DFT results

rock-salt LiCl (space group No. 225), -1% biaxial strain parallel to (001)
functional: CHGNet 0.3.0 (machine-learned potential)
volume: 17 Å³ per atom
observed: unstrained LiCl (Fm-3m): volume = 17.00 Å³/atom (diffraction)

Co3RuSi8 (space group No. 166), +2.4% [1-100] uniaxial strain
functional: PBE
volume: 13 Å³ per atom

AlYIn2N4 (space group No. 8)
functional: PBE
volume: 15 Å³ per atom

GeTeS4 (space group No. 65)
functional: PBEsol
volume: 22 Å³ per atom

InSc2N3 (space group No. 71), -2.4% biaxial strain parallel to (001)
functional: PET-OMAD-S (machine-learned potential)
volume: 11 Å³ per atom

wurtzite SiC, +1.5% biaxial strain parallel to (10-10)
functional: Vashishta (force field)
volume: 10 Å³ per atom
observed: unstrained SiC (P63mc): volume = 10.34 Å³/atom (diffraction)

SnSiO4 (space group No. 31), Pm ordered phase, 33% dissimilar pairs
functional: PBEsol
volume: 10 Å³ per atom

In3PAs2 (space group P63mc)
functional: PET-OMat-S+D3(BJ) (machine-learned potential)
volume: 28 Å³ per atom

Ga2YLaO6 (space group No. 155)
functional: PBEsol
volume: 11 Å³ per atom

ZrSnVSe6 (space group No. 156)
functional: rev-vdW-DF2
volume: 24 Å³ per atom

Si2N2O (space group Cmc21), -3.6% biaxial strain in the (010) plane
functional: PBE
volume: 12 Å³ per atom
observed: unstrained Si2N2O (Cmc21): volume = 11.76 Å³/atom (diffraction)

Ag2Ni3SbO8 (space group R-3m), at 4 GPa
functional: PET-OMat-S (machine-learned potential)
volume: 12 Å³ per atom

GeSnO3 (space group No. 221)
functional: MACE-MPA-0 (machine-learned potential)
volume: 13 Å³ per atom

HfZr3O8 (space group No. 115), +1% biaxial strain parallel to (001)
functional: PBEsol
volume: 11 Å³ per atom

TiNiAl2 (space group Fm-3m), at 4.5 GPa
functional: MACE-MPA-0 (machine-learned potential)
volume: 13 Å³ per atom

Al2Cu4AgNi (space group No. 160)
functional: r2SCAN
volume: 13 Å³ per atom